Within LAK, smithsonite (zinc(II) carbonate) is found to have an elastic constant C33 of 173 GPa, an elastic constant C44 of 45.6 GPa and an elastic constant C66 of 72.2 GPa.
Li3NiCoMnO6 in C2 was studied in optB86b-vdW, where its lattice constant a equals 4.962 Å, its lattice constant b equals 8.591 Å, its lattice constant c equals 4.991 Å and its cell angle β equals 109.47 degrees.
Within revPBE, spinel mercury thiochromite (remark: the same as without the splitting, since it is a metal in revPBE) is found to have a highest phonon at Γ with LO-TO splitting of 349 cm⁻¹.
In experiments on NaAl11O17 (P63/mmc), the C33 is 230 GPa (beta alumina, single crystal, optical interferometry), the C44 is 45 GPa (beta alumina, single crystal, optical interferometry) and the C66 is 108 GPa (beta alumina, single crystal, optical interferometry). NaAl11O17 in P63/mmc was studied in HSE06+D3, where its elastic constant C33 equals 281 GPa, its elastic constant C44 equals 38.9 GPa and its elastic constant C66 equals 109 GPa.
As measured, RbSb (P212121) has a band gap of 0.88 eV. Within GLLB-SC, RbSb in P212121 (geometry: r2SCAN-rVV10) is found to have a calculated band gap of 1.47 eV.
Within rVV10, Pd2ZrGa in Fm-3m is found to have an energy of formation of -0.68 eV/atom.
In experiments on CdCr2Se4 (Fd-3m), the bulk modulus is 81 GPa (powder, 300 K, synchrotron XRD in helium). cadmium selenochromite spinel was studied in BLYP, where its bulk modulus equals 57 GPa.
CaFeSi2O6 in C2/c was studied in revTPSS, where its spin moment of Fe equals 3.40 μB.